Crystal & Space group & Functional & Formation energy from the elements [eV atom⁻¹] & experimental value \\
\hline
lead titanate & Cmcm & HSE06 hybrid DFT & -2.22 & PbTiO3 (P4mm): formation enthalpy -1191 kJ/mol (single crystal, 298 K, Knudsen effusion mass spectrometry with DSC heat capacities) \\
silver beryllium scandium sulfide (AgBe3ScS5) & P3m1 & r2SCAN meta-GGA & -1.26 & - \\
sodium yttrium rhodium oxide (Na3Y2Rh9O18) & C2/m & r2SCAN meta-GGA & -1.51 & - \\
intermetallic In3Bi2 & P-3m1 & r2SCAN+rVV10 & 0.02 & - \\
intermetallic Lu2Os & I4/mmm & r2SCAN meta-GGA & -0.35 & - \\
palladium cadmium hydride (Pd2CdH2) & I4/mmm & r2SCAN meta-GGA & -0.12 & - \\
protactinium iron antimonide (PaFeSb) & F-43m & r2SCAN meta-GGA & -0.32 & - \\
potassium indium bromide (KInBr2) & R-3m & r2SCAN+rVV10 & -1.31 & - \\
barium tantalum niobium oxide (Ba2TaNb4O9) & P4/mmm & r2SCAN meta-GGA & -2.84 & - \\
Cs2AgSbTe4 & I-42m & r2SCAN+rVV10 & -0.57 & - \\
intermetallic MgRhIr2 & Imm2 & r2SCAN meta-GGA & -0.29 & - \\
LiTa(BO3)2 & R-3 & HSE06 hybrid DFT & -2.61 & - \\